DFT results

[PBE+U] orthorhombic Cu4V2O7 [C222_1]: magnetic moment = 0.00 μB per atom
[TPSS] monoclinic Fe7Pt4Ni3 [Pm]: magnetic moment = 1.62 μB per atom
[DFT-r2SCAN] B2 RhAl [Pm-3m], at 12 GPa: lattice constant a = 2.929 Å, density = 8.585 g/cm³, mean distance to the nearest neighbour = 2.536 Å, shortest distance from Rh to its first shell of neighbours = 2.536 Å, longest distance from Rh to its first shell of neighbours = 2.536 Å, change in volume = -4.848 %; vs experiment: RhAl (CsCl type, Pm-3m) at ambient pressure: a = 2.986 Å; RhAl (Pm-3m) at ambient pressure: density = 8.1 g/cm³ (X-ray)
[DFT-r2SCAN] orthorhombic VTaGe4 [Pmc2_1], +1% [001] uniaxial strain: density of states within about 0.4 eV of the Fermi level = 0.532 states/eV per atom, energy relative to the unstrained cell = 0.890 meV/atom, uniaxial stress, positive in tension = 1.955 GPa
[DFT-PBE] monoclinic ZnSiO3 [Cm]: density = 4.262 g/cm³, mean distance to the nearest neighbour = 1.751 Å, lattice constant a = 13.63 Å, lattice constant b = 2.784 Å, lattice constant c = 5.931 Å, β of the conventional cell = 101.7 °; vs experiment: ZnSiO3 (ilmenite, R-3): density = 5.253 g/cm³ (X-ray density, powder X-ray diffraction)
[DFT-PBEsol] B2 AgF, -1% (001) biaxial strain: volume = 12.8 Å³ per atom; vs experiment: unstrained AgF (Fm-3m): volume = 14.89 Å³/atom (diffraction)
[DFT-PBE] triclinic Hf4SO7 [P1] (remark: doubtful): hole mass (harmonic mean over directions) = 1.652 m_e
[MACE-MPA-0 (machine-learned potential)] tetragonal Ba2TiNbO6 [P4/mmm]: shear modulus (Hill average) = 87.57 GPa, Young's modulus (Hill average) = 221.8 GPa, elastic constant C11 = 285.7 GPa, elastic constant C12 = 96.86 GPa, elastic constant C13 = 98.73 GPa, elastic constant C33 = 263.4 GPa
[HSE06@PBE] monoclinic ordered W0.75Mo0.25Se1.5Te0.5 [Pm]: calculated band gap = 1.17 eV
[PBE0@PBE] tetragonal Rb5PI2 [P4/mmm], at 1 GPa: calculated smallest direct gap = 2.289 eV
[DFT-PBEsol] trigonal ordered CdS0.5Se0.25Te0.25 [P3m1], P3m1-ordered, unlike-pair fraction 10%: energy relative to the P3m1 order with 40% unlike pairs = -2.755 meV/atom
[GW (G₀W₀@PBE)] trigonal Al3P2As [P3m1], +0.8% (0001) biaxial strain: calculated band gap = 2.04 eV
[rigid-ion Morse (force field)] pyrite-type SnO2, -1% (111) biaxial strain: volume = 11.0 Å³ per atom; vs experiment: unstrained SnO2 (P42/mnm): volume = 11.92 Å³/atom (diffraction)
[r²SCAN+D3(BJ)] TaNb3S8 [P-6m2]: volume = 19.5 Å³ per atom
[DFT-PBEsol] MoCrC2 [P63/mmc]: volume = 9.2 Å³ per atom
[DFT-r2SCAN] α′-NaV2O5, starting from the Pmmn structure: volume = 12.1 Å³ per atom; vs experiment: volume = 12.12 Å³/atom (diffraction)